* PdCuAuSn (F-43m), at 5 GPa: PBEsol a 6.295 angstrom, density ρ 12.93 g cm⁻³, average distance from each atom to its closest neighbor 2.726 angstrom
* Y₂MnNiO₆ (P-6m2): PBEsol E_f -2.4 eV/atom
* sodium octafluoroprotactinate(V) (Na₃PaF₈) (I4/mmm): SevenNet-l3i5 (machine-learned potential) volume per atom 14 Å^3/atom; vs experimental value: volume 13.79 Å³/atom (diffraction)
* ordered Ge₀.₁₂₅Si₀.₈₇₅ (Pm), +1.5% shear strain between [010] and [100]: PET-OMat-S (machine-learned potential) (remark: without LO-TO splitting) highest Γ-point phonon frequency 495 cm⁻¹
* tantalum phosphide (TaP) (P-6m2), -2.25% biaxial strain in the (11-20) plane, other dimensions held: r2SCAN mean density of states in a window of roughly ±0.2 eV centred on EF 0.140 states/eV per atom, E(ε) − E(0) 28.77 meV/atom, average in-plane stress (tensile positive) -13.48 GPa
* PbSiI₆ (C2): MACE-MPA-0+D3(BJ) (machine-learned potential) E_f -0.7 eV/atom
* ordered Sb₂S₁.₅Te₁.₅ (C2/m), +2.4% uniaxial strain along [001]: SevenNet-0+D3(BJ) (machine-learned potential) E(ε) − E(0) 1.535 meV/atom, σ_uniaxial (tensile > 0) 0.746 GPa
* MgTiO3 (R3m): rigid-ion Morse (force field) (remark: without LO-TO splitting) highest Γ-point phonon frequency 788 cm⁻¹; vs experimental value: MgTiO3 (R-3): highest zone-centre phonon 714 cm⁻¹ (powder, 293 K, Raman spectroscopy)
* MgPbO₂, isolated sheet, +4% biaxial strain in its plane: GLLB-SC computed bandgap 3.8 eV
* cadmium fluoride (CdF₂) (Pnma): MACE-MPA-0 (machine-learned potential) volume per atom 13 Å^3/atom; vs experimental value: CdF2 (Fm-3m): volume 13.03 Å³/atom (diffraction)
* In5NP2As2 (R3m): PBE density ρ 5.210 g cm⁻³, average distance from each atom to its closest neighbor 2.485 angstrom, a 4.156 angstrom, unit-cell edge length c 51.14 angstrom, mean distance between the In site and its first-shell neighbors 2.542 angstrom
* lithium iron phosphate (LiFePO₄) (Fdd2): PET-OMat-S (machine-learned potential) volume per atom 11 Å^3/atom; vs experimental value: LiFePO4 (Pnma): volume 10.41 Å³/atom (diffraction)
* ordered Si₀.₅Ge₀.₅O₂ (Pnc2): PBEsol volume per atom 8 Å^3/atom
* HfMoN₂ (P-3m1), +2% biaxial strain in the (11-20) plane: r2SCAN+rVV10 mean density of states in a window of roughly ±0.2 eV centred on EF 0.265 states/eV per atom
* ordered Sn₀.₂₅Si₀.₇₅ (R3m), +0.75% biaxial strain in the (0001) plane: GFN1-xTB (tight binding) E(ε) − E(0) 1.049 meV/atom, average in-plane stress (tensile positive) 0.938 GPa
* cesium tetrabromozincate (Cs₂ZnBr₄) (Pnma), +0.5% uniaxial strain along [010]: HSE06@PBE computed bandgap 5.1 eV